First-principles data

SevenNet-0 (machine-learned potential) gives A15 triniobium aluminide an enthalpy of formation of -0.20 eV/atom. As measured, it has a formation enthalpy of -77 kJ/mol (powder, 298 K, Knudsen effusion vapour pressure).
DFT (PBE) predicts that a two-dimensional crystal of Bi1 Sb1 Se1 Te2 has a unit cell dimension a of 4.277 Å and a thickness between the outermost atoms of 7.195 Å.
DFT (PBEsol) gives the (11-20) surface of Cd1 Cl1 N1 Zn1 [R3m, #160] (5.2 Å film) a conduction band minimum below the vacuum level of 4.06 eV.
DFT (PBE) predicts that the (110) surface of cubic boron monoarsenide [F-43m, #216] (11.8 Å film) has an ionisation energy of 5.16 eV.
DFT (PBE) gives Cd substituting for Al (site 2 of 5) in WMoAl10 [P312] (1 in 30) an energy of substitution of 1.48 eV.
PBE+D3(BJ) gives zirconium triselenide [P2_1/m, #11] an electronic DOS in a window of about ±0.2 eV centered on the Fermi energy of 0.097 states/eV per atom.
rev-vdW-DF2 predicts that Pt1 S4 Sn1 [C2/m, #12] (remark: doubtful) has a hole conductivity effective mass (directional harmonic mean) of 0.636 m_e.
PET-OMAD-S (machine-learned potential) predicts that substitutional P on the Se site in Pd1 Se1 Te1 [P3m1, #156] (1 in 9) has an energy of substitution of 0.51 eV.